compound & space group & system & theory & volume [Å³/atom] & observed \\
\hline
tetragonal HfCu$_{2}$MgTe$_{4}$ & I$\bar{4}$2m & (001) in-plane biaxial strain of -2% & GGA-PBEsol & 29 & - \\
orthorhombic MoFeTi & Imma & - & HSE & 14 & - \\
monoclinic Bi$_{2}$Se$_{3}$ & C2/m & - & PET-OMat-S+D3(BJ) (machine-learned potential) & 28 & Bi2Se3 (R-3m): volume = 28.38 Å³/atom (diffraction) \\
monoclinic Nb$_{2}$Ta$_{2}$Hf$_{4}$Si$_{3}$Ge & C2 & - & r²SCAN & 18 & - \\